At the DFT (r2SCAN) level, WRu$_{2}$Ga in P4/mmm shows an electronic density of states near the Fermi level (within about 0.2 eV) of 0.573 states/eV per atom, an average Fermi velocity of 5.034 10⁵ m/s, an intraband plasma frequency ω$_{p}$ (isotropic average) of 5.783 eV, a Drude ħω_p (ab-plane component) of 6.871 eV, an intraband plasma frequency ω$_{p}$ (E ∥ c) of 2.431 eV and a (ρλ)_avg over directions of 9.032 10⁻¹⁶ Ω m².

According to PBEsol+D3(BJ), Cs$_{4}$Au$_{2}$SbAs in Amm2 has a ΔH$_{f}$ of -0.49 eV per atom.

Experimentally, ZnGa2Se4 (defective stannite, I-42m) has a band gap of 2.32 eV (single crystal, 298 K, optical absorption). At the DFT (LDA) level, ZnGa$_{2}$Se$_{4}$ in P$\bar{4}$2m shows a theoretical min. direct gap of 1.037 eV.

At the DFT (r2SCAN) level, BeCu$_{2}$BrCl$_{3}$ in Cm shows a theoretical min. direct gap of 2.504 eV.